{"compound": "ordered AlP0.75As0.25", "space_group": "R3m, no. 160", "system": "uniaxial strain ∥ [1-100]: -1%", "method": "GGA-PBE", "lattice constant a [Å]": 3.906, "lattice constant c [Å]": 38.60, "density [g/cm³]": 2.676, "mean distance to the nearest neighbour [Å]": 2.391, "shortest distance from P to its first shell of neighbours [Å]": 2.383, "longest distance from P to its first shell of neighbours [Å]": 2.397}
{"compound": "WSTe", "system": "sheet", "method": "GGA-PBEsol", "remark": "doubtful", "ionization energy [eV]": 4.40}
{"compound": "FeS2Se2Zr2", "space_group": "Cm, no. 8", "system": "under biaxial strain of +0.5% in the (001) plane", "method": "GGA-PBE", "lattice constant a [Å]": 14.02, "lattice constant b [Å]": 3.743, "lattice constant c [Å]": 6.464, "density [g/cm³]": 5.060, "mean distance to the nearest neighbour [Å]": 2.416, "shortest distance from Fe to its first shell of neighbours [Å]": 2.229}
{"compound": "rock-salt HgTe", "space_group": "Fm-3m", "method": "PBE+SOC", "volume [Å³/atom]": 27.7, "experiment": "HgTe (F-43m): volume 34.01 Å³/atom (diffraction)"}